BaLaO<sub>6</sub>RuSr [R3], uniaxially strained by +3% along [11-20], zero transverse strain | DFT-PBEsol (remark: not the ground state) | highest spin moment of any atom 1.675 Bohr magnetons | strain energy per atom 8.242 meV/atom | uniaxial stress (+ tensile, − compressive) 5.755 GPa
Al<sub>4</sub>As<sub>4</sub>CoSe [R3m] | DFT-HSE06 | highest spin moment of any atom 2.599 Bohr magnetons
Dy<sub>2</sub>O<sub>2</sub>Se [P-3m1] | DFT-HSE06 | highest spin moment of any atom 4.912 Bohr magnetons [experimental value: ordered moment 9 μB (for Dy, 1.5 K)]
CaI<sub>6</sub>MgV [P312], (0001) plane strained biaxially by +2%, remaining dimensions unchanged | r²SCAN+rVV10 | highest spin moment of any atom 2.663 Bohr magnetons
BrSeV [P2<sub>1</sub>/m], at 6 gigapascals | r²SCAN+D3(BJ)+SOC | highest spin moment of any atom 1.992 Bohr magnetons | magnitude of the largest atomic orbital magnetic moment 0.015 Bohr magnetons
CsF<sub>6</sub>Os [R-3], ε_[1-100] = -1.5%, uniaxial | vdW-DF-cx | highest spin moment of any atom 2.166 Bohr magnetons
CuO<sub>3</sub>Se [P-1] | DFT (LDA) (remark: not the ground state) | highest spin moment of any atom 0.565 Bohr magnetons [experimental value: CuO3Se (monoclinic, P21/c): ordered moment 0.46 μB (for Cu, 1.5 K, neutron diffraction)]
Cu<sub>2</sub>O<sub>6</sub>SiSn [Pmm2], lattice fixed to that of Cu<sub>2</sub>SnGeO<sub>6</sub> | v2-sregTM | highest spin moment of any atom 0.665 Bohr magnetons
Cl<sub>3</sub>FrMn [P6<sub>3</sub>/mmc] | vdW-DF-cx+U+SOC (remark: not the ground state) | highest spin moment of any atom 4.595 Bohr magnetons | magnitude of the largest atomic orbital magnetic moment 0.001 Bohr magnetons
Fe<sub>2</sub>NaSe<sub>4</sub>Tl [C2], lattice fixed to that of NaTlFe<sub>2</sub>S<sub>4</sub> | PBE0 | highest spin moment of any atom 3.309 Bohr magnetons
MgV2F6 [C2/m] | DFT-r2SCAN (remark: not the ground state) | highest spin moment of any atom 2.423 Bohr magnetons
Ni<sub>2</sub>O<sub>4</sub>Si spinel, +3% biaxial strain parallel to (111) | DFT-r2SCAN | highest spin moment of any atom 1.688 Bohr magnetons | strain energy per atom 19.26 meV/atom | half-trace of the in-plane stress tensor (compression negative) 10.77 GPa [experimental value: unstrained Ni2O4Si (Pnma): ordered moment 2.03 μB (for Ni, 2 K, neutron powder diffraction)]